Compound & Space group & Case & observed & Method & Calculated smallest direct gap [eV] \\
\hline
2H-tungsten diselenide & #194 & +4.5% (0001) biaxial strain, out-of-plane dimension fixed & unstrained WSe2 (P63/mmc): smallest direct gap = 1.62 eV (300 K, piezoreflectance) & GFN1-xTB (tight binding) & 1.410 \\
Mg₃CdZn₄O₈ & #6 & -2% [001] uniaxial strain & - & r²SCANh & 2.237 \\
SnHfSi₂O₈ & #44 & - & - & r2SCAN & 3.728 \\
ε-indium monoselenide & - & -1.5% biaxial strain parallel to (0001) & unstrained InSe (P-6m2): band gap = 1.31 eV (4 K, near-band-edge photoluminescence peak) & LDA & 0.422 \\
Mg₂CdHgTe₄ & #8 & +0.75% biaxial strain parallel to (001) & - & mBJ & 1.767 \\
MgSn₂ZnO₄ & #129 & under an applied pressure of 3 GPa & - & LDA & 1.445 \\
4H-silicon carbide & - & under an applied pressure of 4 GPa & SiC (3C, F-43m) at ambient pressure: smallest direct gap = 6.0 eV (298 K) & GW (G₀W₀@PBEsol) & 4.302 \\
HgZn₇Te₈ & #6 & -1.5% biaxial strain parallel to (010) & - & PBE0@PBE & 2.443 \\
B₄N₃P & #8 & -1.5% biaxial strain parallel to (001) & - & optB88-vdW & 1.899 \\
RbI & Fm-3m & on the lattice of RbBr & unstrained RbI (rocksalt, Fm-3m): band gap = 6.1 eV & GW (G₀W₀@LDA) & 6.189 \\
GaAl₂BP₄ & #6 & - & - & vdW-DF2 & 1.053 \\
wurtzite-derived magnesium germanium nitride & - & - & MgGeN2 (Pna21): band gap = 4.28 eV (film, optical transmittance) & HSE06@PBE & 4.092 \\
GeSi₃O₈ & #5 & +1.5% biaxial strain parallel to (001) & - & PBE+D3(BJ) & 4.369 \\
CuSbF₂Cl₂ & #31 & - & - & PBE+D3(BJ) & 1.028 \\
hexagonal La2O3 & P-3m1 & -0.75% biaxial strain in the (10-10) plane & La2O3 (C-form, Ia-3): optical gap = 5.6 eV (film, onset of strong absorption, UV absorption edge) & WC & 3.860 \\
Ga₃AlP₃As & #8 & +3% (010) biaxial strain, out-of-plane dimension fixed & - & HSE06@PBE & 1.863 \\